Calculated properties

tetragonal Ir2CuZn (space group P4mm) was studied in r²SCAN+rVV10, where its average volume per atom equals 13.3 Å³/atom.
cubic aluminum arsenide ((110) in-plane biaxial strain of +1.5%) was studied in DFT (LDA), where its average volume per atom equals 23.0 Å³/atom. Experimentally, unstrained AlAs (F-43m) has a volume of 22.67 Å³/atom (diffraction).
CaPdCuGa (space group R3m) was studied in DFT-r2SCAN, where its average volume per atom equals 19.8 Å³/atom.
Within DFT-PBEsol, rhombohedral LiAuH2 (space group R-3m) (under uniaxial strain of -3% in the [11-20] direction) is found to have an average volume per atom of 9.9 Å³/atom.